Computed values

NbIr7 [Fm-3m], neutral Nb vacancy, 32-atom cell, Nb-rich by r2SCAN (remark: doubtful) → formation energy 2.90 eV
Br2 Cl4 Rb2 Zr1 [C2/m, no. 12], (0 1 0) surface plane, thickness t = 3.6 Å by HSE06 → theoretical smallest direct gap 4.607 eV [observed: bulk Br2 Cl4 Rb2 Zr1 (alloy, Fm-3m): optical gap = 3.78 eV (optical band gap)]
Ag4 Sc1 Y1 [Cmmm, no. 65], (1 0 0) surface plane, thickness t = 5.1 Å by HISS → theoretical band gap 0.00 eV
Al5 As5 In2 Sb2 [Cm, no. 8], Sn_In (site 2 of 2), substitution level 1/6 by OFR2 (remark: doubtful: it includes the strain energy of another functional's geometry) → substitution energy 1.17 eV
AuSbTe [C2/c] by r2SCAN → hole mass (harmonic mean over directions) 0.207 m_e
Mn1 N3 Sr1 Zr1, (110) slab, thickness: approx. 9 Å, indexing: ordered cell, substitution: Pb for outermost Sr by HSE06 → theoretical band gap 0.86 eV
Al7 As8 Ga1 [Amm2, no. 38], V_Al^× (site 2 of 4), 64-atom supercell by DD-r²SCANH → theoretical widest gap near the Fermi level 1.152 eV, net spin moment of the cell 3 μB, largest spin moment on one atom 0.329 μB
WCrB2 [I41md], (110) surface, 4.3 Å film by HSE06 (remark: doubtful: it includes the strain energy of another functional's geometry) → surface energy 2.92 J/m²
TiTaFeCo [F-43m] by MACE-MPA-0 (machine-learned potential) → shear modulus (Hill average) 52.92 GPa, Young's modulus (Hill average) 144.7 GPa, elastic constant C11 240.1 GPa, elastic constant C12 152.3 GPa, elastic constant C44 59.96 GPa, Poisson's ratio (Hill average) 0.367
cubic tungsten trioxide, Au_W, substitution level 1/8 by r²SCAN+rVV10 → substitution energy 12.36 eV
NbMo3As6 [Cm], neutral Nb-on-Mo antisite (next to 6 As, 3 Mo and 2 Nb), 30-atom cell, from the pure elements by PBEsol → formation energy -0.45 eV
Nb2 Re1 S8 Ta1 [Imm2, no. 44], P_S (site 3 of 4), substitution level 1/16 by BEEF-vdW → density of states within about 0.4 eV of the Fermi level 0.405 states/eV per atom